At the SevenNet-0 (machine-learned potential) level, VNiGe2Si2 (F222) shows a lowest zone-center optical phonon frequency (negative if imaginary) of 28.10 cm⁻¹.
At the PBEsol level, ReMoO<sub>6</sub> (P4/mmm) (+2% biaxial strain in the (001) plane, other dimensions held) shows an average DOS within approximately ±0.2 eV of the Fermi level of 0.166 states/eV per atom, a strain energy of 20.43 meV atom⁻¹ and a mean in-plane stress σ<sub>∥</sub> (positive = tensile) of 11.91 GPa.
At the r2SCAN+rVV10 level, Cd<sub>2</sub>Zn<sub>2</sub>S<sub>3</sub>Se (P3m1) (+1.5% biaxial strain in the (0001) plane, other dimensions held) shows a computed direct band gap of 1.261 eV.
According to revTPSS, LiBiO<sub>3</sub> (R-3c) (at 7.5 GPa) has a CBM effective mass of 0.51 mₑ.
Measurements on Ca2SiO4 (P21/c) find a volume of 12.32 Å³/atom (diffraction). According to rigid-ion Morse (force field), K2NiF4-type Ca<sub>2</sub>SiO<sub>4</sub> has an atomic volume of 11.0 Å³ per atom.
At the HSEsol level, In<sub>2</sub>GaAs<sub>3</sub> (Cm) (Cm order) (remark: doubtful: it includes the strain energy of another functional's geometry) shows an energy relative to the Imm2 ordering of 6.303 meV atom⁻¹.
According to PBEsol, CoNiSi<sub>4</sub> (P4/mmm) (-1.5% biaxial strain in the (001) plane) has an average DOS within approximately ±0.2 eV of the Fermi level of 0.186 states/eV per atom and a mean in-plane stress σ<sub>∥</sub> (positive = tensile) of -3.413 GPa.
Measurements on MgTe (P63mc) find a band gap of 3.49 eV (β, wurtzite, direct). According to GW (G₀W₀@PBE), wurtzite MgTe (P63mc) has a computed energy gap of 3.74 eV.
According to SevenNet-l3i5 (machine-learned potential), BaMnPd<sub>2</sub> (P4/mmm) has an elastic stiffness constant C<sub>44</sub> of 23.58 GPa and a Poisson's ratio (Voigt–Reuss–Hill average) of 0.364.
According to PBE, tetragonal BaO2 (I4/mmm) (-1% biaxial strain in the (110) plane) has a strain perpendicular to the (110) plane of 0.654 %.
According to PBE, In4NPAs2 (R3m) (-1.5% uniaxial strain along [0001]) has a mean transverse strain ε<sub>trans</sub> of 0.410 %.
At the LDA level, CuCrTe2 (P-4m2) (-1% uniaxial strain along [100]) shows an atomic volume of 25.7 Å³ per atom.
At the r2SCAN level, Pb2Au (I4/mcm) shows an average DOS within approximately ±0.2 eV of the Fermi level of 0.371 states/eV per atom.
At the rVV10 level, GeGa<sub>2</sub>Sb<sub>2</sub>S<sub>7</sub> (P3m1) shows a computed energy gap of 0.41 eV.
According to MACE-MPA-0 (machine-learned potential), Pb2TiHfO6 (Amm2) (remark: without LO-TO splitting) has a highest phonon wavenumber at q = 0 (without LO–TO splitting) of 761 cm⁻¹.
According to LDA, CaGaN (P4/nmm) (+1.6% biaxial strain in the (001) plane, other dimensions held) has an average DOS within approximately ±0.2 eV of the Fermi level of 0.142 states/eV per atom, a strain energy of 4.709 meV atom⁻¹ and a mean in-plane stress σ<sub>∥</sub> (positive = tensile) of 3.005 GPa.
According to PBEsol, Hf<sub>2</sub>TiSiO<sub>8</sub> (Cmm2) has a formation energy from the elements of -3.22 eV per atom.
According to PBEsol, Ba2TiSnO6 (P4/mmm) (-2.25% biaxial strain in the (110) plane) has a mean in-plane stress σ<sub>∥</sub> (positive = tensile) of -8.565 GPa.
According to PW91, Y<sub>3</sub>In<sub>2</sub>Al<sub>3</sub>N<sub>8</sub> (Cm) (-2.4% biaxial strain in the (001) plane, other dimensions held) (remark: doubtful) has a direction-averaged hole mass m<sub>h</sub> (harmonic mean) of 0.660 mₑ.
In experiments on AlSb (F-43m), the formation enthalpy is -50.4 kJ/mol, or -0.261 eV per atom. According to PBE, AlSb (F-43m) has a formation energy from the elements of -0.17 eV per atom.
At the r2SCAN+rVV10 level, Zr5AsPTe4 (R3m) shows an average DOS within approximately ±0.4 eV of the Fermi level of 0.298 states/eV per atom.
At the r2SCAN+rVV10 level, Rb<sub>2</sub>Pt<sub>3</sub>S<sub>4</sub> (Fmmm) shows a computed direct band gap of 1.718 eV.
At the PBEsol level, InAlO<sub>3</sub> (R3c) shows a K<sub>0</sub> of 181 GPa.
At the PBEsol level, IrNiCu (P3m1) shows an average DOS within approximately ±0.2 eV of the Fermi level of 1.163 states/eV per atom, a Fermi velocity averaged over the Fermi surface of 2.808 10⁵ m/s, a spin polarization near the Fermi level of -12.87 % and a maximum site-projected spin moment of 0.448 μB.
According to PW91, LaAgOS (P3m1) (+1.6% biaxial strain in the (0001) plane, other dimensions held) has a computed energy gap of 0.36 eV.
At the PBEsol level, Pd<sub>2</sub>GaSb (Pmn2<sub>1</sub>) shows an average DOS within approximately ±0.2 eV of the Fermi level of 0.289 states/eV per atom.
According to PBE+U, Mg<sub>3</sub>Cd (Pm-3m) (on the lattice of Mg3Tm) has a K<sub>0</sub> of 14 GPa.
At the GLLB-SC level, Al<sub>2</sub>Ga<sub>2</sub>P<sub>3</sub>As (Pm) (at 2 GPa) shows a direction-averaged hole mass m<sub>h</sub> (harmonic mean) of 0.357 mₑ.
According to LDA, Zr<sub>6</sub>CN<sub>3</sub> (R3) (+0.75% uniaxial strain along [0001]) has an average DOS within approximately ±0.2 eV of the Fermi level of 0.593 states/eV per atom, a strain energy of 0.762 meV atom⁻¹ and a uniaxial normal stress (compression negative) of 2.328 GPa.
At the r2SCAN+D3(BJ) level, TaMo<sub>3</sub>S<sub>7</sub>Te (Cm) shows an atomic volume of 19.2 Å³ per atom.
According to WC, BaCaNb2O6 (P4/mmm) (remark: doubtful: it includes the strain energy of another functional's geometry) has a formation energy from the elements of -3.02 eV per atom.
At the LDA level, SbB5N6 (Cm) shows a computed direct band gap of 3.198 eV.